First-principles data

At the DFT (PBEsol) level, ZnTe (zinc telluride) (space group P6$_{4}$22) shows a bulk modulus of 56 GPa. Experimentally, ZnTe (F-43m) has a bulk modulus of 51 GPa.
At the DFT (PBE) level, Hg1 S2 Zn1 (space group P3m1) (constrained to the HgZnSe$_{2}$ lattice) (remark: doubtful: the gap is so narrow that the bands may be crossed or inverted) shows a calculated band gap E$_{g}$ of 0.13 eV.
According to HSE06@PBE, a 2D sheet of S1 Sb2 Te2 (in-plane ε$_{xx}$ = ε$_{yy}$ = +2.25%) (remark: doubtful: the k-points may have missed a band edge, or a crossing of bands) has a calculated direct band gap of 1.296 eV.
According to DFT-LDA, zinc blende SiGe (+1.5% (001) biaxial strain) has a calculated direct band gap of 1.353 eV.